Computed values

Formula & Space group & Functional & Remark & Result & lab value \\
\hline
AgBi$_2$ & No. 191 & r2SCAN meta-GGA & doubtful: the cell is unstable against strain in DFT & elastic constant C11 50.57 GPa; elastic constant C12 93.12 GPa; elastic constant C13 21.71 GPa; elastic constant C33 124.9 GPa; elastic constant C44 -5.84 GPa & - \\
Ta2MoIn & Fm-3m & PET-OMat-S (machine-learned potential) & - & elastic constant C11 145.9 GPa; elastic constant C12 193.9 GPa; elastic constant C44 31.83 GPa & - \\
LiC & I41/acd & MACE-MPA-0 (machine-learned potential) & - & elastic constant C11 90.31 GPa; elastic constant C12 49.32 GPa; elastic constant C13 25.58 GPa; elastic constant C33 78.47 GPa; elastic constant C44 -10.58 GPa & - \\
MoPdSi & No. 216 & PET-OMat-S (machine-learned potential) & - & elastic constant C11 111.6 GPa; elastic constant C12 148.7 GPa; elastic constant C44 -20.86 GPa & - \\
WCu & No. 221 & PET-OMat-S (machine-learned potential) & doubtful: the cell is unstable against strain in DFT & elastic constant C11 109.0 GPa; elastic constant C12 279.9 GPa; elastic constant C44 127.5 GPa & - \\
D023 zirconium trialuminide & - & EAM (force field) & - & elastic constant C11 69.61 GPa; elastic constant C12 77.22 GPa; elastic constant C13 62.14 GPa; elastic constant C33 66.67 GPa; elastic constant C44 8.99 GPa & C11 = 208.8 GPa (295 K), C12 = 70.5 GPa (295 K), C13 = 49.1 GPa (295 K), C33 = 208.3 GPa (295 K), C44 = 87.2 GPa (295 K) \\
Li$_4$AuInGe$_2$ & No. 166 & PET-OMat-S (machine-learned potential) & - & elastic constant C11 84.36 GPa; elastic constant C12 29.31 GPa; elastic constant C13 19.71 GPa; elastic constant C33 90.14 GPa; elastic constant C44 5.70 GPa & - \\
Na$_2$InBC$_2$ & No. 187 & PET-MAD-S 1.6 (machine-learned potential) & - & elastic constant C11 35.84 GPa; elastic constant C12 308.7 GPa; elastic constant C13 11.13 GPa; elastic constant C33 89.86 GPa; elastic constant C44 26.03 GPa & - \\